With PET-OMat-S (machine-learned potential), we obtain for ordered Mg₀.₅Zn₀.₅O (R3̄m) (-0.75% (0001) biaxial strain) a strain energy of 1.182 meV atom⁻¹ and an average in-plane stress (tensile positive) of -2.569 GPa. With LDA, we obtain for cubic CsPbBr3 (Pm-3m) a V/N of 38.8 Å³ per atom. In experiments on it, the volume is 40.45 Å³/atom (diffraction).